Computed values

| crystal | space group | case | method | remark | result | measured |
|---|---|---|---|---|---|---|
| Ti₃SnSi₄S₁₆ | No. 119 | - | PBE+D3(BJ) | doubtful: the cell and its end members may not have kept one structure | energy of mixing from SnSiS4 and TiSiS4 in the P-4m2 structure 2.186 meV/atom | - |
| MgAl₂H₈ | No. 164 | atomically thin sheet, 3 monolayers | r2SCAN meta-GGA | - | ionization energy 8.12 eV | - |
| W2SSeTe2 | P3m1 | As substituting for S, 1 in 4 | DFT (PBEsol) | doubtful | net spin moment of the cell 0.465 μB; largest spin moment on one atom 0.116 μB | - |
| Li₃AlGa₂O₆ | No. 12 | - | MACE-MPA-0 (machine-learned potential) | - | volume 8.4 Å³/atom | - |
| AgIn | No. 12 | - | DFT-LDA | - | density of states within about 0.2 eV of the Fermi level 0.334 states/eV per atom; mean Fermi velocity 11.79 10⁵ m/s | - |
| TaNbCN | No. 174 | - | DFT (PBEsol) | - | energy of formation -0.79 eV/atom | - |
| InGaTe₂ | - | neutral missing Te atom (v(Te)) (next to 3 Ga) in a sheet, 36-atom host supercell | DFT (PBEsol) | - | electron affinity 4.73 eV | - |
| RhSi | P21/c | (001) surface, 5.1 Å film | PET-MAD-S 1.6 (machine-learned potential) | - | surface energy 1.56 J/m2 | - |
| eta carbide (Fe₂C) | - | (001)-oriented surface, film thickness 5.6 Å | DFT (PBEsol) | - | net moment 1.21 μB/atom | - |
| ThReB₄(010) surface | No. 65 | film thickness 9.5 Å | DFT (PBEsol) | - | surface energy 2.59 J/m2 | - |
| Ni3RuSi8 | Pm-3m | - | PET-OMat-S (machine-learned potential) | - | shear modulus (Hill average) 42.22 GPa; Young's modulus (Hill average) 116.2 GPa; highest zone-centre vibration of the computed cell 421.1 cm⁻¹; energy of mixing from NiSi2 and RuSi2 in the Fm-3m structure -35.94 meV/atom | - |
| LaPd₅ | No. 191 | - | DFT (PBEsol) | - | volume 17.9 Å³/atom | volume = 17.97 Å³/atom (diffraction) |